DFT results

| crystal | space group | functional | average volume per atom [Å³/atom] | measured |
|---|---|---|---|---|
| CaTa$_{2}$O$_{6}$ (calcium metatantalate) | Pm$\bar{3}$ | DFT (r2SCAN) | 13.1 | CaTa2O6 (Pnma): volume 12.41 Å³/atom (diffraction) |